Computed values

Formula & Space group & System & Theory & Remark & Result & observed \\
\hline
orthorhombic CrGeO4 & Cmmm & - & SevenNet-l3i5 (machine-learned potential) & - & modulus of rigidity (Hill average) 90.33 GPa; VRH-averaged elastic modulus E 238.4 GPa & - \\
tetragonal WO3 & P-421m & -1.2% isotropic strain within the (001) plane & DFT (r2SCAN) & doubtful & electron effective mass 0.32 mₑ & unstrained WO3 (P21/c): electron mass = 0.9 m_e (298 K, approximate value) \\
wurtzite InSb & - & - & DFT (LDA) & - & B0 46 GPa & InSb (zincblende, F-43m): bulk modulus = 47 GPa \\
tetragonal MgAl2HfO6 & P4/mmm & - & DFT (r2SCAN) & - & cell volume per atom 9.4 Å³ per atom & - \\
SrZn2PAs & P4mm & - & PET-OMAD-S (machine-learned potential) & without LO-TO splitting & ω_max(Γ) 314 1/cm & - \\
orthorhombic HfTi2TaO8 & Cmmm & - & CHGNet 0.3.0 (machine-learned potential) & - & B0 180 GPa & - \\
CoNi2AgAl4 & Pmmm & - & DFT-PBEsol & - & E_form -0.46 eV atom⁻¹ & - \\
orthorhombic Co4Pd & Cmcm & -1.5% axial strain in the [100] direction & DFT-PBE & - & cell volume per atom 11.8 Å³ per atom & - \\
monoclinic TaNbO5 & Pm & +2.4% isotropic strain within the (001) plane & PET-OMAD-S (machine-learned potential) & - & lowest zone-centre optic mode frequency (negative when imaginary) -314.9 1/cm & - \\
trigonal AlBNAs & P3m1 & - & DFT (r2SCAN) & - & reciprocal of the direction-averaged inverse hole effective mass 0.306 mₑ; modulus of rigidity (Hill average) 113.6 GPa; VRH-averaged elastic modulus E 275.2 GPa; elastic tensor component C11 357.8 GPa; elastic tensor component C12 76.18 GPa & - \\
monoclinic ZrPt3Si3Ge & Pm & - & PET-OMAD-S (machine-learned potential) & without LO-TO splitting & ω_max(Γ) 364 1/cm & - \\
orthorhombic ordered Ta0.25Nb0.75N & Pmm2 & -1.5% isotropic strain within the (001) plane & DFT-PBEsol & - & cell volume per atom 10.2 Å³ per atom & - \\
NaAu2 & Fd-3m & at 7.5 GPa & DFT-PBE & doubtful & mean density of states in a window of roughly ±0.2 eV centred on EF 0.216 states/eV per atom & - \\
WNiAl3 & I4mm & - & PET-OMat-S (machine-learned potential) & - & E_form -0.17 eV atom⁻¹ & - \\
monoclinic ordered Ba0.5Sr0.5Ga2Te4 & C2 & +1.5% axial strain in the [001] direction & DFT-PBEsol & - & cell parameter a 10.62 Å; b 8.239 Å; unit-cell parameter c 10.78 Å; density ρ 5.511 g/cc; average nearest-neighbor distance ⟨dNN⟩ 2.760 Å; minimum first-shell coordination distance d_min of Ga 2.642 Å & - \\
CaZnSi2O6 clinopyroxene & - & - & SevenNet-0 (machine-learned potential) & - & cell volume per atom 11.6 Å³ per atom & volume = 11.10 Å³/atom (298 K, diffraction) \\